Simulation summary

Ga₄Bi₂O₉ [P2₁2₁2]
functional: DFT-HSE06
computed smallest direct band-gap energy E_g,dir: 4.23 eV
computed E_g^SOC: 4.02 eV
experimental value: Ga4Bi2O9 (Pbam): band gap = 2.75 eV (powder)

In₄HgP₄S [I4̄]
functional: DFT-HSE06
computed smallest direct band-gap energy E_g,dir: 1.01 eV

tetragonal TlInSe2 [I4/mcm]
functional: DFT-HSE06
computed smallest direct band-gap energy E_g,dir: 1.21 eV
computed E_g^SOC: 1.00 eV
experimental value: smallest direct gap = 1.36 eV (TlSe type, single crystal, forbidden direct transition fit, optical absorption), band gap = 1.21 eV (single crystal, indirect)

InCdSbTe [R3m]
functional: HSE06+D3
computed smallest direct band-gap energy E_g,dir: 1.00 eV
crystallographic density D_x: 5.91 g/cm³
decomposition energy (negative if stable): 21 meV atom⁻¹

monoclinic LaTaO4 [P21/c]
functional: DFT-HSE06
computed smallest direct band-gap energy E_g,dir: 5.17 eV
computed E_g^SOC: 5.02 eV

SrCu2S2 [I41/amd]
functional: DFT-HSE06
computed smallest direct band-gap energy E_g,dir: 3.07 eV
computed E_g^SOC: 3.06 eV

VMg₂N₃ [Cmc2₁]
functional: DFT-r2SCAN
computed smallest direct band-gap energy E_g,dir: 2.52 eV

HgCu₂SiSeS₃ [Cm]
functional: DFT-HSE06
computed smallest direct band-gap energy E_g,dir: 1.46 eV
computed E_g^SOC: 1.46 eV
crystallographic density D_x: 5.43 g/cm³
decomposition energy (negative if stable): 19 meV atom⁻¹

ZnBeSi₂P₄ [I4̄]
functional: DFT-r2SCAN
computed smallest direct band-gap energy E_g,dir: 1.56 eV

AlHg₂CuTe₄ [Pmn2₁]
functional: DFT-HSE06
computed smallest direct band-gap energy E_g,dir: 0.95 eV
computed E_g^SOC: 0.71 eV

AlScO₃ perovskite
functional: DFT-r2SCAN
computed smallest direct band-gap energy E_g,dir: 5.36 eV

Lu₄Ca₃O₉ [R3]
functional: DFT-HSE06
computed smallest direct band-gap energy E_g,dir: 5.38 eV